Calculated properties

According to HSE06 hybrid DFT, Sn3Zn2SeSTe3 [Cm] (on the lattice of Pb3Zn2SeSTe3) has a calculated band gap of 1.05 eV.
According to r2SCAN0, rocksalt beryllia has a calculated band gap of 11.75 eV. Experiment gives BeO (P63mc) a band gap of 10.5 eV (300 K, average over anisotropy).
According to HSE12, Zr3V3C5N [P4/mmm] has a calculated band gap of 0.00 eV.
At the HSE06+D3(BJ) level, ordered Mo0.5W0.5Se1.75S0.25 [Cm] (uniaxial strain ∥ [001]: -1%) shows a calculated band gap of 1.36 eV.
At the PBEsol+DMFT level, ScTiP2 [R-3m] shows a calculated band gap of 0.00 eV.
According to DFT-LDA, chalcopyrite cadmium silicon phosphide (uniaxial strain ∥ [110]: +3.6%) has a calculated band gap of 0.94 eV. When unstrained CdSiP2 (I-42d) is measured, the band gap is 2.2 eV.
According to revTPSS, HfZrTi2S8 [P3m1] (-3% uniaxial strain along [11-20]) has a calculated band gap of 0.15 eV.
According to DFT (PBEsol), Zn4SSe3 [P-4m2] has a calculated band gap of 1.38 eV.
At the DFT (PBEsol) level, ordered Zr0.5Ti0.5GeO4 [C222] shows a calculated band gap of 2.87 eV.
At the SCAN level, RuSi2 [Fm-3m] shows a calculated band gap of 0.00 eV.
At the DFT (PBEsol) level, TlCdPCl6 [P312] shows a calculated band gap of 2.44 eV.
At the DD-r2SCANH level, strontium selenide [R3m] shows a calculated band gap of 3.79 eV. As measured, SrSe (NaCl type, Fm-3m) has an optical gap of 3.73 eV (300 K, absorption edge).
At the DFT (PBEsol) level, SrBrI [P4/nmm] shows a calculated band gap of 3.64 eV. Measurements on SrBrI (Pnma) find an optical gap of 5.7 eV (78 K).
At the DD-PBE0 level, ordered Mg0.2Cd0.2Hg0.6S [R3m] shows a calculated band gap of 1.00 eV.
According to HSE06 hybrid DFT, LaCoH6 [R-3m] has a calculated band gap of 3.14 eV.
At the HSE06 hybrid DFT level, zinc tin phosphide [P-4m2] (biaxial ε∥ = +0.8%, (001) plane) shows a calculated band gap of 1.31 eV. Experimentally, unstrained ZnSnP2 (I-42d) has a band gap of 1.66 eV.
According to HSE12, ordered Cd0.5Hg0.5S [C2] (biaxial ε∥ = -1.2%, (010) plane) has a calculated band gap of 1.97 eV.
According to HSE06 hybrid DFT, Nb2CoAl8 [P4/mmm] has a calculated band gap of 0.00 eV.
At the mTASK level, ordered GaSe0.75S1.25 [P1] shows a calculated band gap of 2.15 eV.
According to DFT-LDA, SnPbGe3Si3 [Pm] has a calculated band gap of 0.00 eV.
At the DFT-LDA level, CdTiN2 [R-3m] shows a calculated band gap of 0.76 eV.
At the HISS level, Ge3Si2C [P3m1] shows a calculated band gap of 0.00 eV.
At the revPBE0 level, NbRuBi [F-43m] shows a calculated band gap of 1.72 eV.
At the DFT (PBEsol) level, PdCuIn2 [Fm-3m] shows a calculated band gap of 0.00 eV.
According to HSE06 hybrid DFT, CsNaLiP [R3m] (using the CsNaLiAs cell parameters) has a calculated band gap of 0.72 eV.
According to TPSS, K2GeBr4 [C2/m] (using the K2SnBr4 cell parameters) has a calculated band gap of 2.41 eV.
At the r2SCANh+SOC level, BeZn4Se4Te [Cm] shows a calculated band gap of 2.36 eV.
According to MS0, magnesium metastannate [R32] has a calculated band gap of 2.92 eV. In the lab, MgSnO3 (phase not stated) shows an optical gap of 3.38 eV (film, direct allowed, spray-deposited from 1:1 Mg:Sn solution, annealed at 500 C, Tauc plot).
At the HSE06 hybrid DFT level, NaCaAt3 [P6_3/mmc] (1 GPa) shows a calculated band gap of 2.39 eV.
At the RS-DDH level, KCuH2 [C2/m] (uniaxial strain ∥ [001]: +2%) shows a calculated band gap of 2.93 eV.
According to r2SCAN+SOC, AuCu4Pd [F-43m] has a calculated band gap of 0.00 eV.
According to SOGGA, ordered Hg0.4Zn0.6S0.4Se0.6 [R3m] has a calculated band gap of 0.00 eV.